Calculated properties

ordered In0.25Al0.75P0.75As0.25 in R3m, V_In[0] defect, 32-atom supercell
functional: DD-PBE0
remark: doubtful: the moment doesn't fit the electron count, so bands are partly filled on this k-mesh
calculated largest gap near E_F: 0.987 eV
calculated energy gap between occupied and unoccupied states: 0.000 eV
total spin magnetic moment of the cell: 1.498 Bohr magnetons
max. atomic spin moment m_s: 0.334 Bohr magnetons

K2AuBi in Cmcm, Ge substituting for Bi, 1 in 8
functional: HSE06
calculated largest gap near E_F: 0.660 eV
calculated energy gap between occupied and unoccupied states: 0.660 eV
total spin magnetic moment of the cell: 1 Bohr magnetons
max. atomic spin moment m_s: 0.224 Bohr magnetons

ZnTa2O6 in Imm2, N substituting for O (site 2 of 3), 1 in 24
functional: DSH
remark: doubtful
calculated largest gap near E_F: 2.679 eV
experiment: undoped ZnTa2O6 (Pbcn): band gap 4.36 eV

X1-lutetium orthosilicate
functional: PBEsol+U
calculated largest gap near E_F: 4.394 eV
calculated energy gap between occupied and unoccupied states: 4.394 eV
experiment: Lu2SiO5 (C2/c): optical gap 6.6 eV (8 K)

MgZn5S5Te in P3m1, neutral S-on-Te antisite, 48-atom cell
functional: HSE06
calculated largest gap near E_F: 1.615 eV
calculated energy gap between occupied and unoccupied states: 1.615 eV

InSc4YN6 in P3m1, Zr_Sc defect (site 3 of 4), 1 of 12 replaced
functional: LDA
calculated largest gap near E_F: 0.241 eV
calculated energy gap between occupied and unoccupied states: 0.000 eV

InNa3Cl6 in R-3, V_Cl[0] defect, 30-atom supercell
functional: DD-RSH-CAM
calculated largest gap near E_F: 3.066 eV
calculated energy gap between occupied and unoccupied states: 2.829 eV
total spin magnetic moment of the cell: 1 Bohr magnetons
max. atomic spin moment m_s: 0.420 Bohr magnetons

caesium auride oxide in P63/mmc, V_O[0] defect, 30-atom supercell
functional: PBEsol
calculated largest gap near E_F: 1.331 eV
calculated energy gap between occupied and unoccupied states: 0.000 eV

ZnNaSO4F in C2/c, N_O defect (site 2 of 2), 1 of 16 replaced
functional: r2SCAN0
remark: doubtful
calculated largest gap near E_F: 4.077 eV

zinc-blende ZnSe in F-43m, Zr_Zn defect, 1 of 16 replaced
functional: r2SCAN
calculated largest gap near E_F: 1.956 eV
calculated energy gap between occupied and unoccupied states: 0.000 eV
experiment: undoped ZnSe (zincblende, F-43m): band gap 2.67 eV

silver orthothiophosphate in Pmn21, Nb_Ag defect (site 1 of 2), 1 of 12 replaced
functional: PBEsol0
calculated largest gap near E_F: 1.935 eV
calculated energy gap between occupied and unoccupied states: 1.935 eV
experiment: undoped Ag3PS4 (Pmn21): band gap 2.43 eV (powder, diffuse reflectance)

LaTlSeTe in R3m, S substituting for Te, 14.3% S
functional: r2SCAN
calculated largest gap near E_F: 1.787 eV
calculated energy gap between occupied and unoccupied states: 1.787 eV

SnCdCu2SeTe3 in Cm, Co_Cu defect, 1 of 8 replaced
functional: r2SCAN
calculated largest gap near E_F: 0.215 eV
calculated energy gap between occupied and unoccupied states: 0.000 eV

KPO2H2 in C2/c
functional: HISS
calculated largest gap near E_F: 7.491 eV
calculated energy gap between occupied and unoccupied states: 7.491 eV

W3Se2Te4 in P-6m2, P_Te defect (site 1 of 2), 1 of 16 replaced
functional: SOGGA11
calculated largest gap near E_F: 0.318 eV
calculated energy gap between occupied and unoccupied states: 0.000 eV

Ga6As5Sb in Pmm2, Si_As defect (site 2 of 3), 1 of 20 replaced
functional: r2SCAN
calculated largest gap near E_F: 0.574 eV
calculated energy gap between occupied and unoccupied states: 0.000 eV

Sn2HfGeO8 in Cm, Hf_Sn[0] defect (site 1 of 2), 36-atom supercell
functional: HSE06
calculated largest gap near E_F: 4.498 eV
calculated energy gap between occupied and unoccupied states: 4.498 eV

ordered ZnS0.25Se0.75 in Cm, V_Se[0] defect (site 3 of 3), 32-atom supercell
functional: GW (G0W0@r2SCAN)
calculated largest gap near E_F: 2.970 eV
calculated energy gap between occupied and unoccupied states: 2.970 eV

scandium thiophosphate, free-standing 2D crystal
functional: LDA
calculated largest gap near E_F: 1.810 eV
calculated energy gap between occupied and unoccupied states: 1.810 eV

ordered BiSbS0.5Te2.5 in Cm, As_Te defect (site 5 of 5), 1 of 15 replaced
functional: LDA
calculated largest gap near E_F: 0.264 eV
calculated energy gap between occupied and unoccupied states: 0.000 eV

GaIn6N7 in R-3
functional: r2SCAN+SOC
calculated largest gap near E_F: 0.557 eV
calculated energy gap between occupied and unoccupied states: 0.557 eV

anatase TiO2 in I41/amd, Pd substituting for Ti, 10% Pd
functional: HSE06
calculated largest gap near E_F: 3.318 eV
calculated energy gap between occupied and unoccupied states: 3.318 eV
experiment: undoped TiO2 (anatase, I41/amd): band gap 3.2 eV

tribarium silicate in I4/mcm
functional: r2SCAN+D3(BJ)-ATM+SOC
calculated largest gap near E_F: 3.960 eV
calculated energy gap between occupied and unoccupied states: 3.960 eV

ordered Cd0.4Hg0.4Zn0.2S in Cm, Cd_Hg[0] defect (site 1 of 2), 50-atom supercell
functional: DD-r2SCANH
calculated largest gap near E_F: 1.803 eV
calculated energy gap between occupied and unoccupied states: 1.803 eV

Sb3AsS6, V_As[0] defect in a sheet, 40-atom supercell
functional: HSE06
calculated largest gap near E_F: 1.078 eV
max. atomic spin moment m_s: 0.114 Bohr magnetons

ordered CuIn0.5Al0.5SSe in P1
functional: N12
calculated largest gap near E_F: 0.781 eV
calculated energy gap between occupied and unoccupied states: 0.781 eV

Sr3Sn2O7 in Cmcm, Au substituting for Sn, 1 in 4
functional: r2SCAN+D3(BJ)
remark: doubtful: the cell's symmetry or starting geometry may have kept it from a lower structure
calculated largest gap near E_F: 1.033 eV
calculated energy gap between occupied and unoccupied states: 0.000 eV

ordered In0.25Al0.75As0.875Sb0.125 in P3m1
functional: HSE06
calculated largest gap near E_F: 0.284 eV
calculated energy gap between occupied and unoccupied states: 0.284 eV

Bi2Ba2O2Te3 in C2/m, V_Te[0] defect (6-fold site), 27-atom supercell
functional: HSE06
calculated largest gap near E_F: 1.154 eV
calculated energy gap between occupied and unoccupied states: 1.154 eV

ordered In0.875Ga0.125Te0.375Se0.625 in P3m1, V_Se[0] defect (site 1 of 5), 48-atom supercell
functional: r2SCAN+D3(BJ)
calculated largest gap near E_F: 0.417 eV
calculated energy gap between occupied and unoccupied states: 0.417 eV

Al4In3P2As5 in P1, Si_P defect (site 2 of 2), 1 of 4 replaced
functional: HSE06
calculated largest gap near E_F: 1.440 eV
calculated energy gap between occupied and unoccupied states: 0.000 eV

KNaPdSe2 in Cmc21
functional: r2SCAN
calculated largest gap near E_F: 1.117 eV
calculated energy gap between occupied and unoccupied states: 1.117 eV